DFT results

## HgCd₂BeS₄ (space group Pmm2)
GGA-PBEsol results
E_f: -0.58 eV atom⁻¹

## Y2In3AlN6 (space group Cm), on the lattice of Y2Sc3AlN6
r²SCAN results
mean distance to the closest neighbouring atom: 2.218 Å
mean bond length between the In site and its 6 nearest neighbours: 2.337 Å

## barium aluminum niobate (Ba₂AlNbO₆) (space group P4/mmm)
DFT-LDA results
me*: 0.40 m_0

## HfMoS4 (space group P-6m2)
PBE+D3(BJ) results
V/N: 19.2 Å³/atom

## AlSb (space group Pa-3)
DFT-LDA results
E − EZB: 91.13 meV/atom

## NiCoBr₄, two-dimensional (2D) nanosheet, +2.25% biaxial strain in its plane
r²SCAN results
highest spin magnetic moment among all atomic sites: 2.597 Bohr magnetons

## AlGa₂InO₆ (space group Cm), +1% biaxial strain in the (001) plane
GGA-PBE results
calculated E_gap: 2.01 eV

## thiospinel Ti₂CuS₄ (space group Fd3̄m), -2% biaxial strain in the (001) plane
MACE-MPA-0 (machine-learned potential) results
ΔE vs. the undeformed cell: 5.045 meV/atom
⟨σ∥⟩ (tension positive): -2.374 GPa

## Al₃Mg (space group Cmmm)
GGA-PBEsol results
K0: 69 GPa

## NiCo₃Ir₂ (space group C2/m)
GGA-PBE results
magnetic moment per atom: 0.92 μB/atom

## Ge₄ScBi₃Te₁₀ (space group Pm), +0.75% biaxial strain in the (001) plane
PET-OMAD-S (machine-learned potential) results
ΔE vs. the undeformed cell: 1.008 meV/atom
⟨σ∥⟩ (tension positive): 0.683 GPa

## cubic yttrium oxyfluoride (space group F4̄3m)
GGA-PBEsol results
V/N: 12.6 Å³/atom
experiment: YOF (R-3m): volume 13.10 Å³/atom (diffraction)